Calculated properties

Crystal; Symmetry; System; Functional; Remark; Result; observed
weberite-type La3TaO7; -; -1% uniaxial strain along [100]; RS-DDH; -; calculated band gap 5.6 eV; unstrained La3TaO7 (orthorhombic weberite, Cmcm): band gap = 4.6 eV
TaPt3; Pm-3m; -; WC; -; calculated band gap 0.0 eV; -
B2 CoZr; Pm-3m; -; MACE-MPA-0 (machine-learned potential); not the ground state; enthalpy of formation -0.3 eV/atom; formation enthalpy = -71.6 kJ/mol (298 K, direct synthesis calorimetry)
monoclinic AlNbO4; C2/m; -2% biaxial strain in the (001) plane; r2SCAN; -; "ΔE vs. the undeformed cell 12.25 meV per atom; mean in-plane stress σ∥ (positive = tensile) -8.566 GPa"; -
AgCuAl2Te4; I-4; +2% biaxial strain in the (100) plane; r2SCAN+rVV10+SOC; -; average volume per atom 29 Å^3/atom; -
Ta4W; R-3m; -; HSE06; -; electronic density of states near the Fermi level (within about 0.2 eV) 0.844 states/eV per atom; -
Nb2TiCN2; I4/mmm; -; PET-OMat-S (machine-learned potential); without LO-TO splitting; highest optical phonon frequency at Γ 732 cm^-1; -
Zn2SCl2; P-3m1; -; rVV10; doubtful: two programs disagree under rVV10; Poisson's ratio from the Hill-averaged bulk and shear moduli 0.298; -
MgGa2SiSb4; I-42m; -; LDA; doubtful: the gap is so narrow that the bands may be crossed or inverted; calculated direct gap Eg,dir 0.130 eV; -
AgCd2InSe2S2; Fmm2; -; PET-OMat-S+D3(BJ) (machine-learned potential); -; wavenumber of the lowest-lying optical phonon at the Brillouin zone centre (negative if imaginary) 34.05 cm^-1; -
Ta2WSiC4; P3m1; -0.8% biaxial strain in the (0001) plane; MACE-MPA-0 (machine-learned potential); -; wavenumber of the lowest-lying optical phonon at the Brillouin zone centre (negative if imaginary) 44.45 cm^-1; -
TaZr2Te6; P-3m1; -; HISS+SOC; -; electronic density of states near the Fermi level (within about 0.2 eV) 0.332 states/eV per atom; -
TiCu2; P6/mmm; -; EAM (force field); -; average volume per atom 14 Å^3/atom; -
InGa3TiSb5; R3m; on the lattice of InGa3AlSb5; HSE06; -; largest on-site spin moment 1.051 μB; -
Ti4Al3; P6/mmm; +1.5% shear strain between [1-100] and [0001]; PBEsol+DMFT; -; "maximum long-time d-shell magnetic moment in the paramagnetic phase 0.131 μB; largest unscreened (instantaneous) d-shell local moment 1.655 μB; mass enhancement m*/m 1.192"; -
β1-Mg3Nd; -; -; SOGGA; without LO-TO splitting; highest optical phonon frequency at Γ 232 cm^-1; -
K3Na3H4F2; Cm; -; r2SCAN+D3(BJ); -; me* 0.64 m_e; -
TaSi2C3; I-4m2; -; PBEsol; -; intrinsic resistivity at 300 K 63 μΩ-cm; -
Nb3IrPt2; P4/mmm; -; PBEsol; -; average volume per atom 16 Å^3/atom; -
Ag2SnF6; P-31m; on the lattice of Na2SnF6; SG4; -; calculated band gap 0.8 eV; -
Sr2Mg2SiGe; P4mm; -2.25% uniaxial strain along [110], other dimensions held; r2SCAN; without LO-TO splitting; highest optical phonon frequency at Γ 303 cm^-1; -
In3PSb2; P3m1; -; rMS-RPBEl; -; electronic density of states near the Fermi level (within about 0.2 eV) 0.046 states/eV per atom; -
Li2O; Fm-3m; +4.5% uniaxial strain along [001], other dimensions held; HSE06; -; "calculated direct gap Eg,dir 6.786 eV; ΔE vs. the undeformed cell 10.63 meV per atom; stress along the uniaxial loading direction (positive for tension) 9.360 GPa"; -
InAl5P6; C222; -; HSE06; -; enthalpy of formation -0.7 eV/atom; -